{"formula": "CaScTcH₆", "sg": "F-43m, No. 216", "xc": "r2SCAN", "formation enthalpy [eV per atom]": -0.6}
{"formula": "M'-type lutetium tantalate", "xc": "r²SCAN+rVV10", "volume [Å^3/atom]": 12, "measured": "volume 11.92 Å³/atom (diffraction)"}
{"formula": "CsLu(CO₃)₂", "sg": "I-4m2, No. 119", "xc": "HSE06", "remark": "without LO-TO splitting", "highest optical phonon frequency at Γ [cm⁻¹]": 1597}
{"formula": "Ba₂YAsO₆", "sg": "Fm-3m, No. 225", "xc": "r2SCAN", "mass density [g/cm3]": 6.45, "energy relative to the most stable decomposition products [meV atom⁻¹]": 54, "atomisation energy per atom [eV per atom]": 5.65}
{"formula": "Tl4PbTe3", "sg": "I4/mcm", "xc": "derived from perturbation theory for the dielectric response (r²SCAN)", "refractive index for light polarised along the slowest principal axis": 4.40, "average Born effective charge of Tl [e]": 2.43}
{"formula": "K2NiF4-type rubidium tetrafluorozincate", "xc": "r²SCAN, of the electrons alone, at long wavelengths", "birefringence Δn": 0.007, "optical refractive index": 1.490}
{"formula": "Li₂BaBi₂", "sg": "I4/mmm, No. 139", "xc": "r²SCAN+rVV10", "mass density [g/cm3]": 6.79, "energy relative to the most stable decomposition products [meV atom⁻¹]": -21, "atomisation energy per atom [eV per atom]": 2.95, "DOS(E_F) [per eV per atom]": 0.36}
{"formula": "Ca₃PbN", "sg": "Pnma, No. 62", "xc": "r²SCAN+rVV10, from the Fermi surface", "average plasma frequency ω_p [eV]": 3.03}
{"formula": "YHTe", "sg": "P-6m2", "case": "temperature: 300, bands: hse06, carriers: electrons, doping: 19", "xc": "strained cells' levels (r²SCAN, without spin-orbit coupling)", "deformation potential constant E_1 for electrons [eV]": 3.0}
{"formula": "Ag₂SrGeS₄", "sg": "I222, No. 23", "xc": "HSE06", "calculated band gap [eV]": 1.4, "measured": "Ag2SrGeS4 (tetragonal): band gap 1.73 eV"}
{"formula": "gamma-zirconium monohydride", "sg": "P4₂/mmc, No. 131", "xc": "r2SCAN", "volume [Å^3/atom]": 13, "measured": "volume 13.01 Å³/atom (diffraction)"}
{"formula": "germanane (germanium monohydride)", "sg": "P-3m1, No. 164", "xc": "r²SCAN+rVV10", "volume [Å^3/atom]": 17}
{"formula": "Li₂Cd₃SiSb₄", "sg": "I-42m, No. 121", "xc": "r2SCAN", "magnetization M [Bohr magnetons per atom]": 0.0}
{"formula": "HoCu3Cl6", "sg": "Pmn21", "case": "no spin", "xc": "r2SCAN", "formation enthalpy [eV per atom]": -1.4}
{"formula": "diboron trisulfide", "sg": "P1, No. 1", "xc": "r²SCAN with independent particles and HSE06's gap", "high-frequency dielectric constant ε_∞ in the independent-particle approximation": 4.45, "Abbe number": 10.3, "polarization anisotropy of the absorption onset [eV]": 0.17, "α(589 nm) [per μm]": 0.00}
{"formula": "β-platinum diiodide", "xc": "HSE06", "calculated band gap [eV]": 2.1}
{"formula": "Cu₃BeP₂", "sg": "P-4m2, No. 115", "xc": "r2SCAN", "calculated band gap [eV]": 0.0}
{"formula": "CrSiSe₃", "sg": "R-3, No. 148", "xc": "r²SCAN+rVV10", "magnetization M [Bohr magnetons per atom]": 0.0}
{"formula": "Ti₂Ir₂ZnSn₂", "sg": "R3m, No. 160", "xc": "r2SCAN", "mass density [g/cm3]": 10.68, "energy relative to the most stable decomposition products [meV atom⁻¹]": 32, "atomisation energy per atom [eV per atom]": 5.11}
{"formula": "CaAu₂", "sg": "Imma, No. 74", "xc": "PBEsol with the coupling to phonons", "γ [mJ/(mol K²)]": 2.85}
{"formula": "PdCuCd₂", "sg": "Fm-3m, No. 225", "xc": "PBEsol", "calculated band gap [eV]": 0.0}
{"formula": "Y₃InN", "sg": "Pm-3m, No. 221", "xc": "phonons alone in PBEsol, at 300 K", "electron λ_mfp(300 K) [nm]": 10.8}
{"formula": "Nb₈Pd", "sg": "Fmmm, No. 69", "xc": "r²SCAN+rVV10", "magnetization M [Bohr magnetons per atom]": 0.0}
{"formula": "CuZn₂RhO₄", "sg": "R-3m, No. 166", "case": "temperature: 300", "xc": "r2SCAN", "maximum directional lattice thermal conductivity at 300 K from the Boltzmann transport equation with r2SCAN [W/m·K]": 34.18, "isotopically pure average lattice thermal conductivity at 300 K (r2SCAN, BTE) [W/m·K]": 30.44, "four-phonon scattering fraction for heat-carrying modes at 300 K from the Boltzmann transport equation with r2SCAN [%]": 10, "MFP below which phonons contribute 50% of κ_lat at 300 K (r²SCAN, BTE) [nm]": 70.7, "κ_L(isotopically pure)/κ_L(natural) − 1 (r2SCAN, 300 K) [%]": 4.3}
{"formula": "KZnP", "sg": "P-6m2, No. 187", "case": "temperature: 300", "xc": "r2SCAN", "maximum directional lattice thermal conductivity at 300 K from the Boltzmann transport equation with r2SCAN [W/m·K]": 8.46, "lowest directional κ_L at 300 K (r2SCAN) [W/m·K]": 2.57, "κ_ph anisotropy (most conductive over least conductive direction) at T = 300 K in r2SCAN": 3.3, "isotopically pure average lattice thermal conductivity at 300 K (r2SCAN, BTE) [W/m·K]": 6.81, "mean relative phonon linewidth at 300 K (BTE, r2SCAN) [%]": 1.0, "MFP below which phonons contribute 50% of κ_lat at 300 K (r²SCAN, BTE) [nm]": 21.0}
{"formula": "SrCdZnO₃", "sg": "Cc, No. 9", "xc": "PBEsol, for one domain at 0 K", "magnitude of the longitudinal piezoelectric coefficient d_33 along c [pC/N]": 71.4}
{"formula": "ScI₃Cl₂", "sg": "C2/m, No. 12", "xc": "r²SCAN+rVV10", "static relative permittivity": 13}
{"formula": "Na2LiAlH6", "sg": "Fm-3m", "xc": "HSE06", "calculated band gap [eV]": 3.8}
{"formula": "RbAlSiO4", "sg": "Pna21", "xc": "HSE06", "calculated band gap [eV]": 6.2}
{"formula": "Li₃AuN₆", "sg": "P3m1, No. 156", "xc": "r2SCAN", "mass density [g/cm3]": 4.13, "atomisation energy per atom [eV per atom]": 3.85, "DOS(E_F) [per eV per atom]": 0.365}
{"formula": "NaNO", "sg": "P-1, No. 2", "xc": "r²SCAN, of the electrons alone, at long wavelengths", "optical refractive index": 1.607, "birefringence Δn": 0.350}
{"formula": "alpha-germanium monotelluride", "xc": "r²SCAN+rVV10", "calculated direct band gap [eV]": 0.72}